alpha-Sn (Fd3̄m, No. 227) by PBEsol -> electronic density of states near the Fermi level (within about 0.2 eV) 0.071 states/eV per atom, isotropic shear modulus μ (Hill approximation) 21.58 GPa, Hill Young's modulus EH 55.20 GPa, second-order elastic constant C11 61.86 GPa, second-order elastic constant C12 31.45 GPa, second-order elastic constant C44 27.29 GPa; vs experiment: C11 = 69 GPa (cubic, single crystal), C12 = 29 GPa (diamond), C44 = 36.2 GPa (inelastic neutron scattering); Sn (I41/amd): shear modulus = 20 GPa; Sn (body-centred tetragonal, I41/amd): Young's modulus = 55 GPa
LaIr₂Ga₂ (I4/mmm, No. 139) by SCAN (remark: doubtful: it includes the strain energy of another functional's geometry) -> enthalpy of formation -0.84 eV atom⁻¹
ReSTe (F-43m) by PBEsol -> volume 21.0 Å3/atom; vs experiment: volume = 21.11 Å³/atom (296 K, diffraction)
YAlCO (R3̄m, No. 166), -2.4% strain applied along the [112̄0] axis by HSE06 -> theoretical lowest direct bandgap 1.894 eV
Ag₅Al₂ (I4/mmm, No. 139), at 2.5 gigapascals by OFR2 -> reflectivity at 589 nm 66.23 %, n at 589 nm 1.783, Im(ñ) at 589 nm 3.657, n at 193 nm 1.075, Im(ñ) at 193 nm 1.323
Sc3Cu2Zn (P4/mmm) by HSE06 -> K0 85 GPa
Ge₂SbTe₂Se (Pm, No. 6) by rVV10 -> volume 30.1 Å3/atom
C₇BrF₄N (Pna2₁, No. 33) by HSE06+D3 (remark: doubtful) -> harmonic mean of the directional hole effective masses 3.405 m_e
MoMnIrGe (F-43m) by r2SCAN (remark: doubtful; without LO-TO splitting) -> highest phonon wavenumber at q = 0 (without LO–TO splitting) 245 cm-1
Hf₂Sn₃S₁₀ (P3̄m1, No. 164) by HSE06+D3(BJ) -> theoretical energy gap 1.96 eV
In₄NP₂Sb (P3m1, No. 156), P3m1 atomic arrangement with 20% mixed pairs by MACE-MPA-0 (machine-learned potential) -> energy relative to the P3m1 ordering with 40% unlike pairs 3.202 meV/atom
NOClF4 (I4cm) by r²SCAN50 -> theoretical lowest direct bandgap 7.591 eV
ScAgSe₂ (P3̄m1, No. 164) by HSE06 -> a-axis length 3.895 Å, cell parameter along the c axis 6.674 Å, density 5.884 g cm⁻³, mean NN distance 2.761 Å, min. Ag–1NN distance 2.885 Å, maximum first-shell bond length around silver 2.885 Å; vs experiment: ScAgSe2 (orthorhombic, AgErSe2 type, P212121): density = 5.33 g/cm³ (X-ray density)
NpGa3 (P4/mmm), +2.25% uniaxial strain along [110], other dimensions held by HSEsol (remark: not the ground state) -> total magnetic moment per atom 0.00 μB per atom
GdPd₂Si₂ (I4/mmm, No. 139), -1.5% strain applied along the [001] axis by HSE03 -> electronic density of states near the Fermi level (within about 0.2 eV) 0.362 states/eV per atom, spin polarization P close to the Fermi level -4.42 %, max. atomic spin moment ms 7.098 Bohr magnetons
In₆AlPSb₆ (Imm2, No. 44) by optPBE-vdW (remark: doubtful: it includes the strain energy of another functional's geometry) -> enthalpy of formation -0.11 eV atom⁻¹
LaCmBr₃Cl₃ (P6̄, No. 174), +1.5% strain applied along the [112̄0] axis by PBEsol -> average Poisson strain -0.383 %
ZrTa3Si2C6 (P3m1) by r2SCAN -> theoretical energy gap 0.00 eV
Sb2Se2Te (R-3m), +1% uniaxial strain along [11-20] by HSE06+D3 -> theoretical lowest direct bandgap 0.858 eV, strain energy 0.551 meV/atom, σ (uniaxial, tension positive) 0.623 GPa
VRh₃ (Pm3̄m, No. 221), -0.8% (001) biaxial strain by PBEsol+SOC -> average band velocity magnitude at EF 4.736 10⁵ m/s
CsLaSTe (R3m, No. 160), -3.6% (0001) biaxial strain by N12 -> theoretical energy gap 1.43 eV
C₆H₅FN₂ (P1̄, No. 2), at 6 gigapascals by r²SCAN+D3(BJ) -> a-axis length 5.458 Å, lattice parameter b 6.359 Å, cell parameter along the c axis 7.516 Å, density 1.857 g cm⁻³, mean NN distance 1.125 Å, min. N–1NN distance 1.150 Å
PbTiGeO₅ (C2/c, No. 15) by r2SCAN -> a-axis length 6.876 Å, lattice parameter b 9.144 Å, cell parameter along the c axis 7.265 Å, density 6.484 g cm⁻³, mean NN distance 1.877 Å, conventional unit cell angle β 113.9 °
CdI2-type SiS2 (P-3m1) by LDA -> theoretical energy gap 1.22 eV
MgPd₃ (P6₃/mmc, No. 194) by vdW-DF2 -> electronic density of states near the Fermi level (within about 0.2 eV) 0.921 states/eV per atom
ScInSe₃ (R3m, No. 160), same cell size and shape as YInSe₃ by HSEsol -> theoretical energy gap 1.40 eV
CS₁₄ (R3̄m, No. 166), at 3 gigapascals by r²SCAN0 -> theoretical energy gap 4.18 eV
B₂SbAs (P4̄m2, No. 115) by LDA -> harmonic mean of the directional hole effective masses 0.237 m_e
HfPtSe₂Te₂ (P3m1, No. 156) by r²SCAN+D3(BJ) -> density 8.354 g cm⁻³, mean NN distance 2.663 Å, a-axis length 3.856 Å, cell parameter along the c axis 12.14 Å, average Hf-site bond length (6 nearest neighbors) 2.770 Å
LaCrCl₂F₄ (I4/mmm, No. 139), under biaxial strain of +2% in the (001) plane, other dimensions fixed by r²SCAN+rVV10 -> theoretical energy gap 2.51 eV
CaMnSb₂ (P4/nmm, No. 129) by TASK -> total magnetic moment per atom 0.00 μB per atom
Ca₂ZnSb₂ (C2/m, No. 12), +1% (010) biaxial strain by MACE-MPA-0 (machine-learned potential) -> volume 28.1 Å3/atom